Task: estimate the DFT-r2SCAN result for Sr2Cu2ZrS5 (strontium copper zirconium sulfide) (space group C2/m).
Answer: optical dielectric constant calculated with r2SCAN 8.02

Q: What does G0W0 from r2SCAN (with r2SCAN's spin-orbit coupling added) give for Mg2TaN3 (magnesium tantalum nitride) (space group Cmc2_1)?
A: The computed smallest direct gap from G0W0 with spin-orbit coupling is 4.79 eV and the computed ΔE_g (direct minus fundamental, SOC-corrected G0W0) is 0.19 eV.

Task: estimate the DFT-HSE06 result for cation-ordered orthorhombic ZnTiN2.
Answer: HSE06 lattice thermal conductivity along the most conductive direction at 300 K 25.31 W/(m K)

Q: What does DFT-r2SCAN give for Ca2Ta2O7 (calcium tantalum oxide) (space group C2/m)?
A: The modulus of elasticity in shear is 32 GPa and the Young's modulus of elasticity is 87 GPa.

Q: What does r2SCAN with independent particles and HSE06's gap, at 589 nm give for HfTi3O8 (hafnium titanium oxide) (space group P2/c)?
A: The double refraction at 589 nm (if that is longer than the direct-gap wavelength) is 0.151 and the sub-direct-gap refractive index n(589 nm) is 2.37.

Q: What does DFT-r2SCAN give for calcium ferrite-type CaAl2O4 (space group Pnma)?
A: The BTE-calculated LTC along the a axis at 300 K using r2SCAN is 10.60 W/(m K), the BTE-calculated b-direction phonon thermal conductivity κ_ph at 300 K in r2SCAN is 22.25 W/(m K), the κ_L,c(300 K) from DFT (r2SCAN) + phonon BTE is 9.71 W/(m K), the phonon mean-free-path at a normalised accumulated thermal conductivity of 0.5 at 300 K (Peierls–Boltzmann equation, r²SCAN) is 19.9 nm, the r2SCAN-BTE orientationally averaged lattice thermal conductivity at 300 K in the isotopically pure limit is 14.35 W/(m K) and the four-phonon contribution to the total scattering rate of heat-carrying phonons at 300 K (BTE, r2SCAN) is 3.3 %.

Q: What does r2SCANh give for LuCuTe2 (lutetium copper telluride) (space group P3m1)?
A: The enthalpy of formation is -1.04 eV per atom.

Task: estimate the PET-MAD, in a cluster expansion on structures that the potential relaxed and DFT didn't result for CuCdGaS3 (copper cadmium gallium sulfide) (space group C222_1) (pair: Cd Cu) (remark: or higher).
Answer: complete disordering temperature (MLIP-based cluster expansion) 4000 K

Task: estimate the DFT-r2SCAN result for GaAl2N3 (space group Cm).
Answer: BTE-calculated LTC along the a axis at 300 K using r2SCAN 110.27 W/(m K), BTE-calculated b-direction phonon thermal conductivity κ_ph at 300 K in r2SCAN 156.20 W/(m K), κ_L,c(300 K) from DFT (r2SCAN) + phonon BTE 116.45 W/(m K), phonon mean-free-path at a normalised accumulated thermal conductivity of 0.5 at 300 K (Peierls–Boltzmann equation, r²SCAN) 622.1 nm, r2SCAN-BTE orientationally averaged lattice thermal conductivity at 300 K in the isotopically pure limit 134.66 W/(m K) and four-phonon contribution to the total scattering rate of heat-carrying phonons at 300 K (BTE, r2SCAN) 1.9 %

Q: What does r2SCAN+U, at 300 K with vibrations give for CaNiSi2O6 (space group C2/c)?
A: The vibrationally corrected r²SCAN+U equilibrium volume at 300 K is 11.07 Å^3/atom.
Experiment gives it a volume of 10.88 Å³/atom (diffraction).

Task: estimate the DFT-r2SCAN result for Sc6Zr2N (scandium zirconium nitride) (space group C2/c).
Answer: enthalpy of formation -0.44 eV per atom

Task: estimate the r2SCAN+rVV10 result for the (40-1) Bi4Te5S surface (space group Cm).
Answer: specific surface energy 0.33 J/m²

Task: estimate the r2SCAN+rVV10 result for the Ba-Sn compound Ba3Sn2 (space group P4/mbm) (remark: the magnetic order is undecided).
Answer: magnetization M 0.09 μB/atom

Task: estimate the DFT-r2SCAN result for the Sc-Rh-Ga compound ScRhGa3 (space group Pm-3m).
Answer: average volume per atom 16.1 Å^3/atom

Q: What does r2SCAN+rVV10 give for MgSc2Se4 spinel?
A: The enthalpy of formation is -1.83 eV per atom.

Task: estimate the Boltzmann equation in r2SCAN+rVV10, with Hg's mass set to 69.7 result for HgGaSbTe (space group Pmn2_1) (temperature: 300, grain: 20, mass of: Hg, mass: 69.7) (remark: without scattering by electrons).
Answer: orientation-averaged phonon thermal conductivity at 300 K from the Boltzmann transport equation using r²SCAN and a modified mass for one element 1.84 W/(m K), r2SCAN Boltzmann-transport lattice thermal conductivity κ_l along the best-conducting direction at 300 K after mass substitution on one element 2.55 W/(m K), lattice thermal conductivity along the least conductive direction at 300 K (BTE, r2SCAN, one element's atomic mass modified) 1.27 W/(m K), ratio of maximum to minimum directional lattice thermal conductivity at 300 K from the Boltzmann transport equation with r2SCAN and an altered atomic mass for one element 2.00, mean phonon thermal conductivity of the isotopically pure crystal at 300 K from the Boltzmann transport equation in r2SCAN, with the mass of one element altered 1.85 W/(m K) and κ_ph,a (300 K, r2SCAN BTE, modified mass for one atomic species) 2.55 W/(m K)

Q: What does the Bethe-Salpeter equation for an X-ray absorption spectrum (on r2SCAN's bands) give for Cd4BeS5 (cadmium beryllium sulfide) (space group I-4)?
A: The Bethe–Salpeter Be 1s photoabsorption cross section at the lowest-energy peak is 8.80 Mb.

Task: estimate the Boltzmann equation in r2SCAN result for Al2WO6 (space group P-31m).
Answer: relative coherence contribution to the lattice thermal conductivity at 300 K (BTE, r2SCAN) 1.58 %, r2SCAN Boltzmann-transport lattice thermal conductivity anisotropy (highest/lowest direction) at 300 K 1.21, r2SCAN BTE phonon thermal conductivity κ_ph in the direction of poorest heat conduction at 300 K 21.38 W/(m K), mean relative phonon linewidth at 300 K (r2SCAN) 0.8 % and orientation-averaged phonon thermal conductivity at 300 K from r²SCAN Boltzmann transport calculations 22.85 W/(m K)

Task: estimate the DFT-r2SCAN result for the (001) surface of SrRh2P2 (space group I4/mmm).
Answer: specific surface energy 0.77 J/m²

Task: estimate the DFT-HSE06 result for CuAuS (copper gold sulfide) (space group Cmcm).
Answer: computed band gap 1.60 eV

Q: What does DFT-r2SCAN give for the Cu-Ag-Zn compound CuAgZn2 (space group Fm-3m)?
A: The average volume per atom is 14.0 Å^3/atom.

Task: estimate the the Boltzmann equation for a metal (on r2SCAN's electron-phonon coupling, with PBEsol's spin-orbit correction) result for A15 V3Sb (space group Pm-3n).
Answer: electronic mean free path ℓ at T = 300 K 3.0 nm, electron-phonon resistivity ρ_e-ph at T = 300 K 129.02 uOhm cm, r2SCAN resistivity of a square wire of width 8 nm at 300 K, including any spin-orbit correction 163.1 uOhm cm, τ_Drude (300 K, r2SCAN, SOC-corrected where applicable) 11.9 fs, ρ_max/ρ_min over directions (r2SCAN, SOC-corrected where applicable) 1.00 and electrical resistivity due to phonon scattering at 300 K in the direction of highest conductivity (r²SCAN plus any spin-orbit coupling correction) 129.02 uOhm cm

Q: What does DFT-r2SCAN give for BaSn2P2 (barium tin phosphide) (space group R-3m)?
A: The computed minimum direct energy gap is 0.11 eV.

Q: What does G0W0 from r2SCAN give for Ti5Si3N (space group P6_3/mcm) (start: r²SCAN)?
A: The G0W0 electron lifetime at 2 eV is 5.5 fs, the inelastic mean free path of electrons at 2 eV from one-shot GW is 1.2 nm, the τ_h at 2 eV (G₀W₀) is 6.5 fs, the G0W0 hole inelastic mean free path at 2 eV is 1.4 nm and the inelastic mean free path of electrons at 5 eV from one-shot GW is 0.3 nm.